Compound; Space group; experiment; Functional; Remark; Result
tetragonal InGaN2; #115; In0.5Ga0.5N (alloy, wurtzite, P63mc): band gap 1.75 eV (film, 295 K, optical absorption); GW (G₀W₀@PBE); -; calculated smallest direct gap 0.577 eV
tetragonal zinc indium selenide (ZnIn2Se4); #82; -; PBE; doubtful: it includes the strain energy of another functional's geometry; formation energy -0.59 eV per atom